Calculated properties

Q: What does RPBE give for PtBe2 in No. 70 (compare: mixture)?
A: The volume calculated with the RPBE functional is 10.71 Å3/atom and the RPBE formation energy is -0.621 eV atom⁻¹.

Task: estimate the RPBE result for ZrSiSb in No. 129 (compare: mixture).
Answer: volume calculated with the RPBE functional 20.86 Å3/atom and RPBE formation energy -0.561 eV atom⁻¹

Q: What does RPBE give for UOI in No. 129 (compare: mixture)?
A: The volume calculated with the RPBE functional is 31.22 Å3/atom, the RPBE formation energy is -1.939 eV atom⁻¹ and the RPBE max. site moment is 2.25 Bohr magnetons.

Task: estimate the RPBE result for ZnTi(BO3)2 in R-3 (compare: mixture).
Answer: volume calculated with the RPBE functional 9.75 Å3/atom and RPBE formation energy -2.207 eV atom⁻¹

Q: What does RPBE give for LaRh3B2 in P6/mmm (compare: mixture)?
A: The volume calculated with the RPBE functional is 14.05 Å3/atom and the RPBE formation energy is -0.656 eV atom⁻¹.
Experimentally, LaRh3B2 (P6/mmm) has a volume of 13.63 Å³/atom (diffraction).

Q: What does RPBE give for TaON in No. 11 (compare: structure)?
A: The volume calculated with the RPBE functional is 11.20 Å3/atom and the RPBE formation energy is -1.656 eV atom⁻¹.
Experiment gives TaON (P21/c) a volume of 10.66 Å³/atom (diffraction).

Task: estimate the RPBE result for Os2TiGa in No. 225 (compare: mixture).
Answer: volume calculated with the RPBE functional 14.70 Å3/atom and RPBE formation energy -0.338 eV atom⁻¹